## InGaSb2 (space group Cm, No. 8), Cm ordered phase, 54% dissimilar pairs
revPBE results
remark: doubtful: it includes the strain energy of another functional's geometry
formation enthalpy: -0.1 eV/atom

## W3MoS4Te4 (space group Pm, No. 6), +3% axial strain in the [010] direction
PBEsol results
DOS within ~0.4 eV of E_F: 0.319 states/eV per atom

## Sn3S2Se4 (space group C2/m, No. 12)
HSE06 results
theoretical band-gap energy: 1.3 eV

## Al2B3N5 (space group Fmm2, No. 42)
HSE06@PBE results
theoretical minimum vertical band gap: 4.524 eV

## CaCoNiP2 (space group I-4m2, No. 119), +2.4% axial strain in the [001] direction
PBEsol results
lattice parameter a: 3.816 Å
cell length c: 9.580 Å
calculated density: 5.229 g/cc
mean NN distance: 2.388 Å
minimum distance from Ca to its nearest neighbors: 2.957 Å
maximum distance from Ca to its first-shell neighbors: 3.062 Å

## WMo (space group Cmm2, No. 35)
optB88-vdW results
theoretical band-gap energy: 0.0 eV

## ZrVSi2 (space group Pmn21, No. 31), shear strain of +1.8% between the [001] and [010] directions
LDA results
theoretical band-gap energy: 0.0 eV

## Fe9Pt2Co (space group P4/mmm, No. 123)
EAM (force field) results
average volume per atom: 12 Å^3/atom

## ZrTiN2 (space group P4/mmm, No. 123)
PBE results
DOS within ~0.2 eV of E_F: 0.435 states/eV per atom
energy relative to the P3m1 phase: 26.44 meV/atom

## Lu2O2S (lutetium oxysulfide) (space group P-3m1, No. 164)
PBE results
theoretical band-gap energy: 3.1 eV
lab value: optical gap = 4.48 eV (at an unstated temperature, by diffuse reflectance, on a powder)

## In2PAs (space group R3m, No. 160)
MACE-MPA-0 (machine-learned potential) results
compression modulus: 60 GPa

## PdNiSn8 (space group C222, No. 21)
MACE-MPA-0 (machine-learned potential) results
formation enthalpy: -0.2 eV/atom